Calculated properties

KBe2BO3F2 (R32) by GGA-PBEsol => calculated smallest direct gap 6.174 eV [observed: optical gap = 9.7 eV (7 K, lowest)]
trigonal Te (P3121) by r2SCAN meta-GGA => calculated smallest direct gap 0.528 eV [observed: band gap = 0.33 eV]
PbZr3O4F6 (Fm-3m), at 4 GPa by HSE06@PBE => calculated smallest direct gap 4.968 eV
Sn3GeO8 (C2/m), (001) in-plane biaxial strain of +3%, no out-of-plane cell relaxation by HSE06@PBE => calculated smallest direct gap 1.901 eV
LaHfNO2 (Pmma) by HSE06@PBE => calculated smallest direct gap 2.500 eV [observed: LaHfNO2 (Pnma): band gap = 3.35 eV]
In2AlP2As (Imm2), under uniaxial strain of -3% in the [010] direction by HSE06@PBE => calculated smallest direct gap 1.716 eV
InBN2 (Pmn21) by GW (G₀W₀@PBE) => calculated smallest direct gap 1.954 eV
hafnium zirconium oxide (HfZrO4) (Pc), -2.4% (001) biaxial strain by HSE06@PBE => calculated smallest direct gap 6.146 eV
rutile SnO2, +1.2% (001) biaxial strain by PW91 => calculated smallest direct gap 0.861 eV [observed: unstrained SnO2 (rutile, P42/mnm): band gap = 3.6 eV (direct, low temperature)]
ScAlN2 (I-42d) by GGA-PBEsol => calculated smallest direct gap 2.647 eV
BaCaOSe (P4/mmm) by WC => calculated smallest direct gap 1.577 eV
LuScSi2O7 (C2), at 2 GPa by r2SCAN meta-GGA => calculated smallest direct gap 5.412 eV
scandium tantalum oxide (ScTaO4) (Cmc21), under uniaxial strain of +2.4% in the [100] direction by RPBE => calculated smallest direct gap 3.546 eV
beta-LaSc3B4O12 (R32) by revTPSS => calculated smallest direct gap 4.718 eV
Li3AsO4 (I4/mmm) by r2SCAN meta-GGA => calculated smallest direct gap 2.566 eV
BiSb5Se9, sheet by PBE+D3 => calculated smallest direct gap 0.757 eV
InAl3As3Sb (Ima2) by HSE06+D3(BJ) => calculated smallest direct gap 1.378 eV
Al8C4S3O (R3m), (0001) in-plane biaxial strain of +1.5%, no out-of-plane cell relaxation by HSE06@PBE => calculated smallest direct gap 1.295 eV
anosovite-type Ta3N5 by HSE06@PBE => calculated smallest direct gap 2.636 eV
ZrSi3O8 (P2/m) by GGA-PBEsol => calculated smallest direct gap 1.206 eV
AlBP2 (Pm) by mBJ => calculated smallest direct gap 1.429 eV
TiSSe (P3m1), at the lattice parameters of HfSSe by r2SCAN meta-GGA => calculated smallest direct gap 0.479 eV
lutetium silver selenide (LuAgSe2) (P212121), uniaxial ε_[100] = +2.4%, ε⊥ = 0 by HSE06@PBE => calculated smallest direct gap 2.219 eV
Y2SnSiO7 (Cm) by HSEsol => calculated smallest direct gap 5.565 eV